First-principles data

Task: estimate the LDA result for Ag3ScIn2Te6 [C2].
Answer: hole mass (harmonic mean over directions) 0.317 m_e

Q: What does AM05 give for sanmartinite (ZnWO4) (+1% axial strain in the [010] direction)?
A: The volume is 11.1 Å³/atom.
Experimentally, unstrained ZnWO4 (P2/c) has a volume of 11.03 Å³/atom (diffraction).

Task: estimate the r²SCAN+D3(BJ)-ATM result for AgCuZnSiSe4 [I-4, No. 82].
Answer: formation energy -0.44 eV/atom

Task: estimate the HISS+SOC result for AgHg2GaS4 [I-42m, No. 121].
Answer: elastic constant C13 59.53 GPa, elastic constant C33 81.71 GPa, elastic constant C44 30.45 GPa, Poisson's ratio (Hill average) 0.356, longitudinal speed of sound in a polycrystal 3.924 km/s and transverse speed of sound in a polycrystal 1.857 km/s

Q: What does PET-OMat-S (machine-learned potential) give for Ca2Pd3Si [R-3m, No. 166] (remark: without LO-TO splitting)?
A: The highest zone-center phonon frequency is 262 cm-1.

Task: estimate the DD-RSH-CAM result for Zn2HfO4 [Cmmm, No. 65].
Answer: computed band gap 5.30 eV

Task: estimate the LDA result for MoPt [P4/nmm, No. 129].
Answer: volume 14.8 Å³/atom

Task: estimate the r2SCAN result for HfNiP [P-6m2, No. 187].
Answer: density of states within about 0.2 eV of the Fermi level 0.513 states/eV per atom and mean Fermi velocity 4.408 10⁵ m/s